DFT (r2SCAN) predicts that CuNb3O8 in C2/c has an atomic volume of 11.6 Å³ per atom. Measurements on CuNb3O8 (P21/c) find a volume of 11.67 Å³/atom (diffraction).
DFT-PBEsol gives Y₂ScGaN₄ in Pmmm an atomic volume of 12.6 Å³ per atom.
DFT-PBEsol gives Zr₈Pt₂CuNi in I4/mmm an atomic volume of 18.9 Å³ per atom.
PET-OMat-S (machine-learned potential) gives FeGa₂Te₄ in P4̄2m (-1.2% strain applied along the [001] axis) (remark: not the ground state) an atomic volume of 31.0 Å³ per atom.
PET-OMAD-S (machine-learned potential) predicts that HfTiZn₂ in Fm3̄m has an atomic volume of 16.2 Å³ per atom.
MS0 predicts that Mg3BN3 in P4/mmm (+0.8% biaxial strain in the (001) plane) has an atomic volume of 10.7 Å³ per atom. When unstrained Mg3BN3 (P63/mmc) is measured, the volume is 12.46 Å³/atom (diffraction).
DFT (LDA) gives TaNbPdNi in P4mm an atomic volume of 14.7 Å³ per atom.
r2SCAN+D3(BJ) predicts that AuAlS₂ in Ibam has an atomic volume of 21.2 Å³ per atom.